DFT results

| Compound | Space group | Case | experiment | Theory | Result |
|---|---|---|---|---|---|
| In₂IrSr₂As₃ | P-6m2, No. 187 | - | - | DFT (r2SCAN) | crystallographic density D_x 6.45 g/cm^3; energy above the convex hull of competing phases 98 meV per atom; energy of cohesion 3.80 eV atom⁻¹; density of states at the Fermi level 0.35 per eV per atom |
| LaNiO₄ | P-1, No. 2 | - | - | r²SCAN+U | maximum local magnetic moment 0.92 μ_B; magnetisation μ_0M 0.00 T; min(E_non-FM) − E_FM -5 meV per magnetic atom |
| CuAuWTe4 | P-42c | temperature: 600, bands: hse06, carriers: holes, doping: 19 | - | phonons at Γ and the response to a field (r²SCAN) | static dielectric constant ε_s (AMSET input) 10.0; effective PO phonon energy ħω_PO 12 meV |
| Nb₂NaRbSe₄ | R3m, No. 160 | - | - | hybrid DFT (HSE06) | HSE06 Fermi surface complexity factor for electrons 7.9; m_e* (HSE06, lightest direction) 0.53 m₀; HSE06 electron effective mass along the heaviest direction 1.19 m₀; minimum same-k energy spacing from the lowest conduction band to the next near the conduction band minimum in HSE06 0.03 eV; assured Fermi surface complexity factor for electrons from HSE06 4.1; assured electron density-of-states effective mass (HSE06) 1.51 m₀ |
| Bi₂Zn₂Na | P-3m1, No. 164 | - | - | G₀W₀@r²SCAN | inelastic lifetime τ of 2 eV electrons in the G0W0 approximation 12.8 fs; inelastic mean free path (IMFP) of 2 eV electrons from G₀W₀ 7.0 nm; inelastic mean free path (IMFP) of 5 eV electrons from G₀W₀ 1.8 nm; τ_h at 2 eV (G₀W₀) 2.9 fs; inelastic scattering length of holes at 2 eV in the G0W0 approximation 1.6 nm |
| HfB (hafnium monoboride) | Cmcm, No. 63 | - | HfB (phase not stated): formation enthalpy -47 kcal/mol (298 K) | DFT (r2SCAN) | formation energy -0.78 eV atom⁻¹ |
| CaAl2Si2-type Mg₂BaAs₂ | - | - | - | DFT (r2SCAN) | V/N 27.0 A^3/atom |
| ZnY₄S₃ | Pm-3m, No. 221 | - | - | DFT (r2SCAN) | net spin moment 0.00 μ_B/atom |
| Cu₇Ru | Fm-3m, No. 225 | - | - | DFT (r2SCAN) | formation energy 0.15 eV atom⁻¹ |
| monoclinic WCaSr₂O₆ | - | - | volume 13.84 Å³/atom (293 K, diffraction) | hybrid DFT (HSE06) | V/N 13.8 A^3/atom |
| BiMg₂₃La₆ | Fm-3m, No. 225 | - | - | DFT (r2SCAN) | net spin moment 0.00 μ_B/atom |
| LiBa2Sr2CeCd4As7 | R3m | - | - | DFT (r2SCAN) | formation energy -1.03 eV atom⁻¹ |
| CuAu2O4 | I41/a | temperature: 300 | - | hybrid DFT (HSE06) | four-phonon scattering fraction for heat-carrying phonons at 300 K (BTE, HSE06) 8.2 %; phonon mean free path at 50% cumulative lattice thermal conductivity at 300 K (BTE, HSE06) 97.4 nm |
| Au2Al7N7 | P3m1 | - | - | DFT (r2SCAN) | net spin moment 0.00 μ_B/atom |
| InO (indium(II) oxide) | I4/mmm, No. 139 | - | - | r²SCAN's bands fitted to HSE06's (with spin-orbit coupling) | E_g used (HSE06+SOC) 1.64 eV |
| ScBiS₃ | P2₁/m, No. 11 | - | - | r²SCAN+rVV10 | formation energy -1.28 eV atom⁻¹ |
| CuLaO₂ | R-3m, No. 166 | temperature: 300, grain: 50 | - | Boltzmann equation in PET-MAD, on a structure that the potential relaxed and DFT didn't | κ_C/(κ_P + κ_C) at 300 K (phonon BTE, ML potential) 0.83 %; MLIP-BTE ratio of four-phonon to total scattering for heat-conducting modes at T = 300 K 18.9 %; Λ at κ_cum/κ_L = 0.5 (MLP-based phonon BTE, 300 K) 158.4 nm; aa component of the lattice thermal conductivity tensor at 300 K (phonon Boltzmann equation, ML interatomic potential) 14.12 W m-1 K-1; lattice contribution to the thermal conductivity along b at 300 K (Boltzmann transport, ML interatomic potential) 14.12 W m-1 K-1; κ_L along c at 300 K (MLIP-BTE) 16.28 W m-1 K-1 |
| ThMgAsN | P3m1 | - | - | DFT (r2SCAN) | net spin moment 0.00 μ_B/atom |
| W₄Li₂O₈I₃Br₇ | P-1, No. 2 | - | - | r²SCAN+rVV10 | net spin moment 0.00 μ_B/atom |
| Ba3Al7Si16 | P-43n | - | - | DFT (r2SCAN) | formation energy -0.14 eV atom⁻¹ |
| CuAgAsP3 | P21/c | - | - | hybrid DFT (HSE06) | calculated E_g 1.01 eV |
| CaPd2In | Fm-3m | - | - | DFT (PBEsol) | V/N 18.5 A^3/atom |
| MoNbN | P4/nmm, No. 129 | - | - | DFT (r2SCAN) | modulus of rigidity 172 GPa; elastic modulus (E) 435 GPa |
| CuSrSi | P6₃/mmc, No. 194 | - | - | DFT (r2SCAN) | modulus of rigidity 29 GPa; elastic modulus (E) 75 GPa |